[r2SCAN+rVV10] niobium(IV) fluoride (NbF₄) (I4/mmm), uniaxial strain ε = -1% along [100]: average DOS within approximately ±0.2 eV of the Fermi level = 0.484 states/eV per atom, E(ε) − E(0) = 1.334 meV/atom, uniaxial tensile stress (negative in compression) = -3.233 GPa
[MACE-MPA-0 (machine-learned potential)] H6 Li1 Mg1 Rh1 (F4̄3m): heat of formation = -0.42 eV per atom
[HSEsol] F1 Na3 O4 (I4/mmm): average DOS within approximately ±0.2 eV of the Fermi level = 0.474 states/eV per atom
[DFT-r2SCAN] ordered In₀.₆Al₀.₄P₀.₈Sb₀.₂ (Imm2) (remark: without LO-TO splitting): highest phonon wavenumber at q = 0 (without LO–TO splitting) = 410 1/cm
[DFT (LDA)] Ba2 Cl3 S3 Sr1 Tl3 (Cm): electron band mass = 0.33 mₑ
[DFT-PBEsol] zinc orthosilicate (Zn₂SiO₄) (Pbam): V/N = 9.1 Å³/atom [expt.: Zn2SiO4 (R-3): volume 12.42 Å³/atom (diffraction)]
[DFT (LDA)] In4GaP5 (I-4): heat of formation = -0.26 eV per atom
[DFT-PBEsol] Au1 Br3 Cs4 (Cmmm) (remark: doubtful): directional harmonic mean hole mass ⟨1/mh*⟩⁻¹ = 1.710 mₑ
[r2SCAN+D3(BJ)] ordered Ga₀.₅Al₀.₅Te₀.₁₂₅Se₀.₈₇₅ (P3m1), uniaxial strain ε = +1% along [112̄0]: a-axis length = 3.792 Å, unit cell dimension c = 32.62 Å, mass density = 4.335 g/cm³, mean distance to the closest neighbouring atom = 2.463 Å, shortest Ga–neighbor distance in the first coordination shell = 2.420 Å, d_max from Ga to its first coordination shell = 2.591 Å
[DFT-PBEsol] Mg1 Zr3 (P6̄m2): wavenumber of the lowest-lying optical phonon at the Brillouin zone centre (negative if imaginary) = 52.20 1/cm
[DFT-HSE06] Br2 Ca1 Cd1 (R3̄m): calculated band gap Eg = 2.14 eV
[DFT-PBEsol] Br2 Cs2 I4 Th1 (C2/m): electron band mass = 1.37 mₑ
[WC] Ge2 Mg1 Pt1 Sr1 (I4̄m2), (001) in-plane biaxial strain of +2.25%: average DOS within approximately ±0.2 eV of the Fermi level = 0.372 states/eV per atom
[PET-MAD-S 1.6 (machine-learned potential)] ZrScPd4Zn6 (I4mm): heat of formation = -0.48 eV per atom
[DFT-PBEsol] Ag1 Cd2 Pt1 (P4/mmm), constrained to the Mg₂PtAg lattice (remark: doubtful): avg. Fermi velocity vF = 7.694 10⁵ m/s
[DFT-HSE06] Nb1 Rh5 (Cmmm), (001) in-plane biaxial strain of -2.4%: calculated band gap Eg = 0.00 eV